formula, space group, case, experiment, method, remark, result
Sc3Ru2Al, P4/mmm, "(101) surface, 9.2 Å film", -, r²SCAN+SOC, -, work function 3.57 eV
hexagonal LuSeH, "P6̄m2, hexagonal", -, -, DFT (PBEsol), -, volume per atom 15.0 Å³ per atom
NaCl-type tin selenide, -, "B_Sn center, 1 in every 16 substituted", -, PET-OMat-S (machine-learned potential), -, ΔE_sub 1.87 eV
monoclinic FePtNi, "C2, monoclinic", -, -, EAM (force field), -, lowest optical phonon frequency at Γ (imaginary shown as negative) 71.19 cm^-1
tetragonal YbCu₂Si₂, "I4/mmm, tetragonal", "(100)-oriented surface, 3.9 Å thin film", -, HISS, doubtful: it includes the strain energy of another functional's geometry, surface energy σ 1.38 J m-2
monoclinic RbMgMnCl₆, "C2, monoclinic", -, -, PBEsol+DMFT, -, long-time d-shell moment in the paramagnet (maximum over sites) 4.066 μB; max. instantaneous d moment 4.150 μB
tetragonal Sc₅Sb₄S, "I4/mmm, tetragonal", "(110)-oriented surface, 11.4 Å thin film", -, HSE06 hybrid DFT, -, calculated E_gap 0.00 eV
orthorhombic La₂Cu₃Ge, "Fmmm, orthorhombic", "V_Cu⁰ center (site 2 of 2), supercell size: 36 atoms", -, r²SCAN+SOC, -, DOS within ~0.4 eV of E_F 0.629 states/eV per atom
monoclinic Co₃Ga₄, "C2/m, monoclinic", -, -, r²SCAN+rVV10, -, DOS within ~0.4 eV of E_F 0.694 states/eV per atom
ferroelectric orthorhombic zirconia, -, "Ca_Zr center, 25% Ca doping", undoped ZrO2 (P21/c): band gap = 5.5 eV, DSH, -, calculated largest E_g near the Fermi energy 2.391 eV; calculated gap between the highest occupied and lowest unoccupied levels 1.643 eV; total spin moment per cell 2 μB; max. atomic spin moment m_s 0.765 μB
monoclinic HfNb₂TiO₈, "Pm, monoclinic", "F_O center (site 1 of 8), 1 in every 16 substituted", -, HSE06 hybrid DFT, -, DOS within ~0.4 eV of E_F 0.213 states/eV per atom
triclinic Ti₂WMoC₃, "P1, triclinic", "Hf_Ti center (site 2 of 2), 1 in every 8 substituted", -, r2SCAN meta-GGA, -, ΔE_sub 0.25 eV